Simulation summary

cubic TiBaO3 by PBEsol (remark: without LO-TO splitting) => highest-frequency Γ mode without LO–TO splitting 468 cm^-1; vs expt.: TiBaO3 (tetragonal perovskite, P4mm): highest zone-centre phonon 520 cm⁻¹ (powder, 300 K, Raman spectroscopy)
rutile SnO2, +1.5% axial strain along [100] at fixed cross-section by PBEsol (remark: doubtful) => elastic strain energy 1.753 meV per atom
TiCaO3 in P4mm by PBE (remark: without LO-TO splitting) => highest-frequency Γ mode without LO–TO splitting 715 cm^-1
AlAuSe2, 2D form, biaxially strained in plane by +3% by RPBE (remark: doubtful) => E_vac − E_VBM 5.34 eV
WP in P-6m2 by LDA => electronic DOS in a window of about ±0.2 eV centered on the Fermi energy 0.400 states/eV per atom, mean carrier speed at the Fermi energy 6.583 10⁵ m/s
AlBiO3 in R3m by TPSS => V/N 11.2 Å^3/atom
Mg2Al5 in C2/m by LDA => avg. NN distance at the Mg site (10 neighbors) 2.943 Å
orthorhombic NiSi in Pnma, -1% (010) biaxial strain by PBEsol (remark: doubtful: the k-mesh, or the interpolation on it, may be too coarse) => electronic DOS in a window of about ±0.2 eV centered on the Fermi energy 0.246 states/eV per atom